Calculations on tetragonal Zr8Pt2AgAu intermetallic (I4/mmm) with r2SCAN yield an a-axis lattice constant of 4.720 angstrom, a c of 22.21 angstrom, a mass density of 9.565 g/cm3, a mean nearest-neighbour (NN) spacing of 2.942 angstrom, a shortest Au–neighbor distance in the first coordination shell of 3.000 angstrom and a maximum first-shell bond length around gold of 3.337 angstrom.
Calculations on orthorhombic MnPt5 intermetallic (Cmmm) with r2SCAN yield an a-axis lattice constant of 3.903 angstrom, a b of 11.85 angstrom, a c of 3.917 angstrom, a mass density of 18.89 g/cm3, a mean nearest-neighbour (NN) spacing of 2.740 angstrom and a shortest Mn–neighbor distance in the first coordination shell of 2.726 angstrom.
Calculations on RaSrBr4 (R-3m) (+3% biaxial strain in the (0001) plane) with r2SCAN yield an a-axis lattice constant of 5.597 angstrom, a c of 25.48 angstrom, a mass density of 4.564 g/cm3, a mean nearest-neighbour (NN) spacing of 3.235 angstrom, a shortest Br–neighbor distance in the first coordination shell of 3.112 angstrom and a maximum first-shell bond length around bromine of 3.936 angstrom.
Calculations on LaAuInGa2 (Imm2) with r2SCAN yield an a-axis lattice constant of 4.389 angstrom, a b of 4.501 angstrom, a c of 11.21 angstrom, a mass density of 8.849 g/cm3 and a mean nearest-neighbour (NN) spacing of 2.723 angstrom.
In the lab, InPd (Pm-3m) shows a = 3.25 Å (B2). With r2SCAN, we obtain for CsCl-type InPd an a-axis lattice constant of 3.267 angstrom, a mass density of 10.54 g/cm3 and a mean nearest-neighbour (NN) spacing of 2.829 angstrom.
With r2SCAN, we obtain for rhombohedral indium tin antimonide (InSnSb2) (R-3m) an a-axis lattice constant of 4.311 angstrom, a c of 21.29 angstrom, a mass density of 6.936 g/cm3 and a mean nearest-neighbour (NN) spacing of 3.056 angstrom.
Calculations on Sc2AuAg3 (P4mm) with r2SCAN yield an a-axis lattice constant of 3.537 angstrom, a c of 8.862 angstrom, a mass density of 9.142 g/cm3 and a mean nearest-neighbour (NN) spacing of 2.872 angstrom.
With r2SCAN, we obtain for rhombohedral ordered In1.5Al0.5Se3 (R3) (under biaxial strain of -1.5% in the (0001) plane) an a-axis lattice constant of 6.698 angstrom, a c of 18.51 angstrom, a mass density of 5.854 g/cm3, a mean nearest-neighbour (NN) spacing of 2.596 angstrom, a shortest Al–neighbor distance in the first coordination shell of 2.537 angstrom and a maximum first-shell bond length around aluminum of 2.603 angstrom.
With r²SCAN+rVV10, we obtain for monoclinic GeClBr (C2/m) (at 1 GPa) an a-axis lattice constant of 11.81 angstrom, a b of 3.868 angstrom, a c of 7.224 angstrom, a mass density of 3.846 g/cm3, a mean nearest-neighbour (NN) spacing of 2.479 angstrom and a shortest Br–neighbor distance in the first coordination shell of 2.682 angstrom.
With r2SCAN, we obtain for tetragonal RuNiCuAl2 intermetallic (I4mm) (uniaxially strained by -1.2% along [110]) an a-axis lattice constant of 2.942 angstrom, a c of 14.25 angstrom, a mass density of 7.468 g/cm3, a mean nearest-neighbour (NN) spacing of 2.496 angstrom, a shortest Ni–neighbor distance in the first coordination shell of 2.477 angstrom and a maximum first-shell bond length around nickel of 2.942 angstrom.
Experimentally, NbNi2Sn (Fm-3m) has a = 6.157 Å (experimental value quoted from Waki et al.) and a density of 9.34 g/cm³ (AlCu2Mn type, powder, X-ray density). With r2SCAN, we obtain for NbNi2Sn (Fm-3m) an a-axis lattice constant of 6.149 angstrom, a mass density of 9.399 g/cm3 and a mean nearest-neighbour (NN) spacing of 2.663 angstrom.
Calculations on Hf3SSe2Te3 (P3m1) (-1.5% biaxial strain in the (0001) plane) with r²SCAN+D3(BJ) yield an a-axis lattice constant of 3.771 angstrom, a c of 19.55 angstrom, a mass density of 7.640 g/cm3, a mean nearest-neighbour (NN) spacing of 2.723 angstrom, a shortest Te–neighbor distance in the first coordination shell of 2.848 angstrom and a maximum first-shell bond length around tellurium of 2.878 angstrom.
Measurements on MoN (P-6m2) find a = 2.87, c = 2.81 Å (Bh). Measurements on MoN (hexagonal) find a density of 9.2 g/cm³ (298 K). Calculations on δ1-molybdenum mononitride with r2SCAN yield an a-axis lattice constant of 2.867 angstrom, a c of 2.843 angstrom, a mass density of 9.025 g/cm3, a mean nearest-neighbour (NN) spacing of 2.182 angstrom and a mean bond length at the Mo site for 6-fold coordination of 2.182 angstrom.
With PBEsol, we obtain for tetragonal terbium ruthenium boride (TbRu2B2) (I4/mmm) (uniaxially strained by -1% along [110]) an a-axis lattice constant of 3.860 angstrom, a c of 9.228 angstrom, a mass density of 9.243 g/cm3, a mean nearest-neighbour (NN) spacing of 2.294 angstrom, a shortest Tb–neighbor distance in the first coordination shell of 3.008 angstrom and a maximum first-shell bond length around terbium of 3.173 angstrom.
With r2SCAN, we obtain for tetragonal gold indium tin antimonide (Au2InSn2Sb) (P-4m2) an a-axis lattice constant of 4.755 angstrom, a c of 6.715 angstrom, a mass density of 9.493 g/cm3, a mean nearest-neighbour (NN) spacing of 2.898 angstrom and a mean bond length at the Sn site for 4-fold coordination of 2.911 angstrom.
With HSE06, we obtain for In3Ga2P3As2 (Imm2) (-1% biaxial strain in the (001) plane) an a-axis lattice constant of 4.058 angstrom, a b of 4.058 angstrom, a c of 29.49 angstrom, a mass density of 4.970 g/cm3, a mean nearest-neighbour (NN) spacing of 2.476 angstrom and a shortest In–neighbor distance in the first coordination shell of 2.534 angstrom.
Experimentally, unstrained SrRuO3 (orthorhombic, Pnma) has a density of 6.484 g/cm³. Calculations on tetragonal perovskite monostrontium ruthenate (I4/mcm) (under biaxial strain of -1% in the (110) plane) with r2SCAN yield an a-axis lattice constant of 5.506 angstrom, a c of 7.897 angstrom, a mass density of 6.569 g/cm3, a mean nearest-neighbour (NN) spacing of 2.086 angstrom, a shortest O–neighbor distance in the first coordination shell of 1.961 angstrom and a maximum first-shell bond length around oxygen of 1.991 angstrom.
With r²SCAN+D3(BJ), we obtain for Ga6Se5S (P3m1) (+1.6% uniaxial strain along [1-100]) an a-axis lattice constant of 3.769 angstrom, a c of 23.86 angstrom, a mass density of 4.830 g/cm3, a mean nearest-neighbour (NN) spacing of 2.430 angstrom, a shortest Ga–neighbor distance in the first coordination shell of 2.374 angstrom and a maximum first-shell bond length around gallium of 2.463 angstrom.
With r2SCAN, we obtain for rhombohedral Ga7NP6 (R3m) an a-axis lattice constant of 3.774 angstrom, a c of 64.56 angstrom, a mass density of 4.303 g/cm3 and a mean nearest-neighbour (NN) spacing of 2.269 angstrom.
Calculations on TiMo (Cmme) with r2SCAN yield an a-axis lattice constant of 3.143 angstrom, a b of 4.627 angstrom, a c of 8.945 angstrom, a mass density of 7.344 g/cm3 and a mean nearest-neighbour (NN) spacing of 2.667 angstrom.
Calculations on rhombohedral Al3Ga4PAs6 (R3m) (uniaxially strained by -3% along [0001]) with HSE06 yield an a-axis lattice constant of 4.021 angstrom, a c of 66.48 angstrom, a mass density of 4.497 g/cm3, a mean nearest-neighbour (NN) spacing of 2.411 angstrom, a shortest Ga–neighbor distance in the first coordination shell of 2.344 angstrom and a maximum first-shell bond length around gallium of 2.450 angstrom.
Calculations on Cd3ZnS2Te2 (P3m1) (at 4.5 GPa) with HSE06 yield an a-axis lattice constant of 4.207 angstrom, a c of 13.86 angstrom, a mass density of 5.644 g/cm3, a mean nearest-neighbour (NN) spacing of 2.491 angstrom, a shortest Te–neighbor distance in the first coordination shell of 2.593 angstrom and a maximum first-shell bond length around tellurium of 2.768 angstrom.
With r2SCAN, we obtain for hexagonal tantalum tin selenide (TaSnSe2) (P-6m2) an a-axis lattice constant of 3.437 angstrom, a c of 9.252 angstrom, a mass density of 8.028 g/cm3, a mean nearest-neighbour (NN) spacing of 2.682 angstrom and a mean bond length at the Ta site for 6-fold coordination of 2.589 angstrom.
Calculations on Si2Cl (R-3m) with r²SCAN+rVV10 yield an a-axis lattice constant of 3.850 angstrom, a c of 32.42 angstrom, a mass density of 2.193 g/cm3 and a mean nearest-neighbour (NN) spacing of 2.157 angstrom.
Calculations on monoclinic OsCs2O2F4 (C2/m) (uniaxially strained by -2.4% along [001]) with r2SCAN yield an a-axis lattice constant of 10.74 angstrom, a b of 6.403 angstrom, a c of 4.867 angstrom, a mass density of 5.597 g/cm3, a mean nearest-neighbour (NN) spacing of 2.149 angstrom and a shortest O–neighbor distance in the first coordination shell of 1.737 angstrom.
When unstrained CsPbBr3 (orthorhombic, Pnma) is measured, the density is 4.86 g/cm³. Calculations on orthorhombic caesium lead bromide (CsPbBr3) (Cmcm) (under biaxial strain of +3.6% in the (010) plane) with r2SCAN yield an a-axis lattice constant of 4.673 angstrom, a b of 13.98 angstrom, a c of 12.03 angstrom, a mass density of 4.902 g/cm3, a mean nearest-neighbour (NN) spacing of 3.199 angstrom and a shortest Br–neighbor distance in the first coordination shell of 3.072 angstrom.
Experimentally, unstrained Rb2HgO2 (I4/mmm) has a = 4.13, c = 14.19 Å (diffraction). With PBEsol, we obtain for tetragonal rubidium mercury oxide (Rb2HgO2) (I4/mmm) (under biaxial strain of -1% in the (110) plane) an a-axis lattice constant of 4.112 angstrom, a c of 14.06 angstrom, a mass density of 5.640 g/cm3, a mean nearest-neighbour (NN) spacing of 2.270 angstrom, a shortest Rb–neighbor distance in the first coordination shell of 2.712 angstrom and a maximum first-shell bond length around rubidium of 2.954 angstrom.
Calculations on tetragonal SnRaLiNaSe4 (I-4) (uniaxially strained by +3.6% along [001]) with r2SCAN yield an a-axis lattice constant of 7.329 angstrom, a c of 8.953 angstrom, a mass density of 4.769 g/cm3, a mean nearest-neighbour (NN) spacing of 2.706 angstrom, a shortest Sn–neighbor distance in the first coordination shell of 2.537 angstrom and a maximum first-shell bond length around tin of 2.537 angstrom.
Calculations on BeAl2Te3Se (P1) (+1.5% uniaxial strain along [100]) with r2SCAN yield an a-axis lattice constant of 5.850 angstrom, a b of 5.747 angstrom, a c of 7.034 angstrom, a mass density of 4.502 g/cm3, a mean nearest-neighbour (NN) spacing of 2.415 angstrom and a shortest Te–neighbor distance in the first coordination shell of 2.477 angstrom.
Calculations on tetragonal gallium aluminum antimonide (GaAl2Sb3) (I-4m2) with r2SCAN yield an a-axis lattice constant of 4.366 angstrom, a c of 18.47 angstrom, a mass density of 4.613 g/cm3, a mean nearest-neighbour (NN) spacing of 2.669 angstrom, a shortest Sb–neighbor distance in the first coordination shell of 2.665 angstrom and a maximum first-shell bond length around antimony of 2.676 angstrom.
Calculations on ErMnCo4 (F-43m) with PBEsol yield an a-axis lattice constant of 6.791 angstrom, a mass density of 9.711 g/cm3 and a mean nearest-neighbour (NN) spacing of 2.529 angstrom.
Calculations on YTeCl (P4/nmm) with r2SCAN yield an a-axis lattice constant of 4.367 angstrom, a c of 8.022 angstrom, a mass density of 5.469 g/cm3 and a mean nearest-neighbour (NN) spacing of 2.993 angstrom.